Computed values

SCAN+rVV10 gives ordered HfTe0.25Se0.75 [C2, #5] a cell volume per atom of 19.9 Å³ per atom.

rev-vdW-DF2 gives Bi2Te3 [C2/m, #12] (at 2 GPa) a density of states within about 0.2 eV of the Fermi energy of 0.082 states/eV per atom.

vdW-DF predicts that Li3Cu7 [C2/m, #12] has a density of states within about 0.2 eV of the Fermi energy of 0.307 states/eV per atom.

SCAN+rVV10 gives Sc2MnFeIr2Al2 [P-4m2, #115] a net magnetization of 0.43 μ_B/atom.

mBEEF gives WSn3S5Se3 [Cm, #8] (remark: doubtful: it includes the strain energy of another functional's geometry) a heat of formation of -0.31 eV atom⁻¹.

LDA predicts that NbW3Se6Te2 [P-6m2, #187] (+1.6% uniaxial strain along [1-100], other dimensions held) has a density of states within about 0.4 eV of the Fermi energy of 0.258 states/eV per atom.

r2SCAN predicts that ThRhAs [F-43m] (on the lattice of ThRhSb) has a mean nearest-neighbor separation of 2.903 Å and a mean As-site bond distance (CN = 4) of 2.903 Å.

HSE06 predicts that Ge3Si2C [P3m1, #156] (at 2 GPa) has a calculated bandgap of 0.00 eV.

In experiments on C12H4I4O2S4 (P-1), the volume is 17.76 Å³/atom (300 K, diffraction). LDA gives C12H4I4O2S4 [P-1, #2] a cell volume per atom of 14.8 Å³ per atom.

AM05 predicts that MnSn2 [I4/mcm] (spins 120° spiral) has a calculated bandgap of 0.00 eV.

Experimentally, BaMg2Si2O7 (C2/c) has a = 7.241, b = 12.71, c = 13.75 Å (295 K, powder XRD, on the paper's own axes). r2SCAN gives BaMg2Si2O7 [C2/c, #15] (-2% uniaxial strain along [100]) a lattice parameter a of 7.099 Å, a cell length b of 12.70 Å, a c lattice constant of 13.87 Å, a density ρ of 3.761 g/cm3, a mean nearest-neighbor separation of 1.771 Å and a minimum distance from Mg to its nearest neighbors of 1.947 Å.

PBEsol predicts that Ba2Cu3 [R-3m, #166] has a cell volume per atom of 27.2 Å³ per atom.

HSE06+D3 gives C3H3BrN2O3 [P21/m, #11] a lattice parameter a of 6.840 Å, a cell length b of 6.386 Å, a c lattice constant of 7.034 Å, a density ρ of 2.201 g/cm3, a mean nearest-neighbor separation of 1.270 Å and a β (conventional cell) of 106.7 °.

TM gives CaC4O4 [I41/amd, #141] (-1.6% uniaxial strain along [100]) an electron effective mass of 2.10 m₀.

GW (G0W0@r2SCAN) gives Ba3In2As2P2 [Cm] (-0.75% biaxial strain in the (001) plane) a calculated lowest direct band-gap energy E_dir of 0.982 eV.

r2SCAN predicts that HgTlN3O6 [R3, #146] has an electron effective mass of 0.54 m₀.

MACE-MPA-0 (machine-learned potential) predicts that Fe3Co3Ni2 [P4mm, #99] has a Hill shear modulus of 74.02 GPa, a VRH Young's modulus of 196.9 GPa, an elastic stiffness c11 of 232.4 GPa, an elastic stiffness c12 of 179.0 GPa, an elastic stiffness c13 of 171.5 GPa and an elastic stiffness c33 of 231.8 GPa.

optB88-vdW predicts that Na2ScMnO4 [P2/m] has a net magnetization of 0.50 μ_B/atom.

PBEsol predicts that Ag9Li [Pmmm] has a density of states within about 0.2 eV of the Fermi energy of 0.262 states/eV per atom.

r2SCAN+rVV10 gives YInCl6 [C2, #5] a cell volume per atom of 27.9 Å³ per atom.

MACE-MPA-0 (machine-learned potential) gives Au3Cu2 [P-3m1] a frequency of the lowest Γ-point optical mode (negative values denote imaginary frequencies) of 62.27 1/cm.

PET-OMat-S (machine-learned potential) predicts that Li2PbGeSe4 [I-42m, #121] has a heat of formation of -0.74 eV atom⁻¹.

SevenNet-l3i5+D3(BJ) (machine-learned potential) predicts that ordered Cd0.25Hg0.75S [R3m, #160] (-1.2% uniaxial strain along [11-20]) has a cell volume per atom of 25.8 Å³ per atom.

r2SCAN+D3(BJ) predicts that ordered NbS0.5Se0.5Te [P3m1, #156] (P3m1 order with 8% unlike pairs) has a density of states within about 0.4 eV of the Fermi energy of 0.674 states/eV per atom.

PBEsol gives Ti3Ir2Cu2Al [Pmm2, #25] a cell volume per atom of 14.4 Å³ per atom.

DD-r2SCANH predicts that Cs2NaScCl6 double perovskite [Fm-3m] (+1% biaxial strain in the (001) plane) has a calculated lowest direct band-gap energy E_dir of 7.707 eV.

PBEsol gives CrRh2Se4 [C2/m, #12] (spins 120° spiral) a net magnetization of 0.00 μ_B/atom.

HSE06 predicts that Zr2CuAsP [P3m1] (at 5 GPa) has a cell volume per atom of 16.5 Å³ per atom.

r2SCAN gives Sr2Ni4CuSb3 [P-4m2] a calculated bandgap of 0.00 eV.

G0W0+BSE gives TlVF8 [Amm2, #38] (+1% uniaxial strain along [001]) a lowest direct exciton binding energy of 2.419 eV and a lowest bright exciton energy of 3.593 eV.

PBEsol predicts that NaAg3C4N4S4 [P1, #1] has a density ρ of 3.308 g/cm3, a mean nearest-neighbor separation of 1.546 Å, a lattice parameter a of 6.148 Å, a cell length b of 6.242 Å, a c lattice constant of 7.883 Å and a mean distance between the Na site and its first-shell neighbors of 2.302 Å.

SevenNet-l3i5 (machine-learned potential) predicts that Sr4Ni3PdIn4 [Pm, #6] (+1% biaxial strain in the (010) plane) has an energy relative to the unstrained structure of 0.615 meV per atom and a mean in-plane stress (negative in compression) of 0.404 GPa.